Simulation summary

At the PBEsol level, GeSi₁₁ [P3m1] shows a mean electron mass of 0.27 m_e.
According to r²SCAN, CoMgCr₄O₈ [F-43m] (remark: not the ground state) has a mean electron mass of 2.04 m_e.
According to r²SCAN, AgCuAl₂ [P-6m2] (-0.5% biaxial strain in the (0001) plane) has a density of states within about 0.2 eV of the Fermi level of 0.215 states/eV per atom, an energy relative to the unstrained cell of 0.588 meV/atom and a mean in-plane stress, positive in tension of -1.209 GPa.
According to PBE, a sheet of TiSnF8 (-1% biaxial strain in its plane) has an electron affinity of 6.69 eV.
At the r2SCAN+D3(BJ) level, GeSi₃O₈ [P3] (at 6 GPa) shows a mean electron mass of 0.59 m_e.
According to GFN1-xTB (tight binding), Ag₃ClBr₂ [P-3m1] (remark: doubtful) has a hole mass (harmonic mean over directions) of 0.781 m_e.
According to r²SCAN, SiC [P3m1] (+1.5% biaxial strain in the (10-10) plane) has a mean electron mass of 0.36 m_e. As measured, unstrained SiC (α, wurtzite, P63mc) has an electron mass of 0.6 m_e.
At the GFN1-xTB (tight binding) level, MoNbSe₄ [P-6m2] (-0.8% biaxial strain in the (0001) plane) shows a density of states within about 0.2 eV of the Fermi level of 0.795 states/eV per atom, an energy relative to the unstrained cell of 0.897 meV/atom and a mean in-plane stress, positive in tension of -1.106 GPa.
According to EAM (force field), tetrataenite (NiFe) has a volume of 11.3 Å³/atom. As measured, NiFe (P4/mmm) has a volume of 11.49 Å³/atom (diffraction).
According to PET-OMat-S (machine-learned potential), AuHg [P6₃/mmc] has an energy of formation of 0.00 eV/atom.
According to r²SCAN, BaSrTi2O6 [Amm2] (remark: doubtful) has a hole mass (harmonic mean over directions) of 1.223 m_e.
According to LDA, alpha-PbO (-1% biaxial strain in the (001) plane) has a volume of 18.9 Å³/atom. As measured, unstrained PbO (P4/nmm) has a volume of 19.63 Å³/atom (78 K, diffraction).
According to LDA, w-AlN has a static permittivity of 8.5. Experiment gives it a static permittivity of 9.14 (wurtzite, quoted from earlier experiment).
According to PET-OMAD-S+D3(BJ) (machine-learned potential), Cd₇S₄Se₃ [R3m] has an energy of formation of -0.58 eV/atom.
At the r2SCAN+D3(BJ)+SOC level, TaMo [Cmmm] shows a volume of 16.5 Å³/atom.
At the r²SCAN level, Ti₄C₃N [Pm-3m] shows a Poisson's ratio (Hill average) of 0.198, a longitudinal speed of sound in a polycrystal of 10.51 km/s, a transverse speed of sound in a polycrystal of 6.448 km/s and an elastic Debye temperature of 984.1 K.
At the MACE-MPA-0 (machine-learned potential) level, ZrMoCoSi₂ [I-4m2] shows a lowest optical phonon at the zone centre (negative if imaginary) of 107.1 cm⁻¹.
At the PBEsol level, ZrTaWN₃ [P3m1] (at 10 GPa) shows a volume of 10.4 Å³/atom.
According to PBEsol, WP [P-6m2] (at 2.5 GPa) has a calculated band gap of 0.00 eV. As measured, WP (B31, Pnma) at ambient pressure has a band gap of 0 eV (a metal, no gap).
According to PBE, MoWRu₄Co₂ [P-6m2] (-1% biaxial strain in the (0001) plane) has a density of states within about 0.2 eV of the Fermi level of 1.121 states/eV per atom, a spin polarisation near the Fermi level of 0.20 %, a largest spin moment on one atom of 1.319 μB, an energy relative to the unstrained cell of 4.599 meV/atom and a mean in-plane stress, positive in tension of -5.239 GPa.
At the PBEsol level, hcp Zn shows a volume of 14.2 Å³/atom. When it is measured, the volume is 15.21 Å³/atom (diffraction).
According to PET-OMAD-S+D3(BJ) (machine-learned potential), Cu₂In₂S₃Se [C2] has an energy of formation of -0.50 eV/atom.
At the PBEsol level, TlGaBi₂ [P4/mmm] (remark: doubtful: the k-mesh, or the interpolation on it, may be too coarse) shows a density of states within about 0.2 eV of the Fermi level of 0.454 states/eV per atom and a mean Fermi velocity of 6.331 10⁵ m/s.
According to r²SCAN, a two-dimensional crystal of HfZrSn₂Te₈ has a lattice constant a of 4.040 Å, a lattice constant b of 14.32 Å, a mean distance to the nearest neighbour of 2.901 Å, a height between the outermost atoms of 3.625 Å, a shortest distance from Hf to its first shell of neighbours of 2.849 Å and a longest distance from Hf to its first shell of neighbours of 2.949 Å.